At the PBEsol level, GaCo4La (Cmmm, orthorhombic) shows a density of states N(E) averaged over approximately EF ± 0.4 eV of 1.294 states/eV per atom, a spin polarization ratio near the Fermi energy of -57.82 %, a frequency of the highest optical mode at Γ in the computed cell of 273.7 cm⁻¹ and a largest single-site spin moment (m_max) of 1.137 μ_B. Measurements on GaCo4La (alloy, P6/mmm) find an ordered moment of 1.2 μB (for Co, 293 K, neutron powder diffraction). At the PBEsol+DMFT level, Sc6NiRu2Ir3 (C2/m) shows a largest long-lived d-shell local moment in the paramagnetic state of 0.049 μ_B, a largest instantaneous d-electron local moment of 1.417 μ_B and a quasiparticle mass enhancement factor m*/mb of 1.066. At the vdW-DF-C09 level, AuNb (P4/mmm, tetragonal) shows a mean atomic volume of 17 Å^3/atom. At the PET-OMAD-S (machine-learned potential) level, CuRu2Ta (Fm-3m, cubic) (remark: without LO-TO splitting) shows a top zone-centre optical mode of 199 cm⁻¹. At the r2SCAN level, PdNiLaAs2 (I-4m2, tetragonal) (+0.5% biaxial strain in the (110) plane) shows a softest optical mode frequency at q = 0 (negative if unstable) of -33.15 cm⁻¹. At the r2SCAN level, Mg3BeO4 (I-42m, tetragonal) shows a heat of formation of -2.8 eV per atom. At the PET-OMAD-S (machine-learned potential) level, In2ZnCu (P63/mmc, hexagonal) shows a heat of formation of 0.1 eV per atom. According to LDA, HgNbI4 (C2/m, monoclinic) (remark: doubtful: it relaxed to a cell whose proportions differ from the given one's by over 8%; without LO-TO splitting) has a top zone-centre optical mode of 222 cm⁻¹. At the r2SCAN level, SnZnPbTe3 (Imm2, orthorhombic) shows a mean atomic volume of 30 Å^3/atom. At the evGW0@r2SCAN level, Al2S2Te (I41md, tetragonal) shows a computed band gap Eg of 4.4 eV. At the PBEsol level, HfKF5 (Immm, orthorhombic) (remark: doubtful: two programs disagree under PBEsol) shows a mean atomic volume of 20 Å^3/atom. According to LDA, Al2Ga2GeSb2Te (C2) has a CBM effective mass of 0.14 m_0. At the PET-OMAD-S (machine-learned potential) level, Al5As2Sb3 (Imm2, orthorhombic) shows a modulus of rigidity (Hill average) of 31.16 GPa, an E_VRH of 78.98 GPa, an isotropic Poisson ratio (VRH) of 0.267, an empirically estimated Vickers hardness of 4.705 GPa, a vL (polycrystal) of 4.905 km s⁻¹ and a polycrystalline shear wave velocity of 2.764 km s⁻¹. At the SevenNet-l3i5 (machine-learned potential) level, Zn2MgSe3 (Cmc21, orthorhombic) shows a softest optical mode frequency at q = 0 (negative if unstable) of 48.74 cm⁻¹. At the r2SCAN level, AlIrHfBa (F-43m, cubic) (remark: doubtful: two programs disagree under PBEsol) shows a heat of formation of 0.1 eV per atom. At the PET-OMAD-S (machine-learned potential) level, LiYRhSb (F-43m) (remark: without LO-TO splitting) shows a top zone-centre optical mode of 335 cm⁻¹.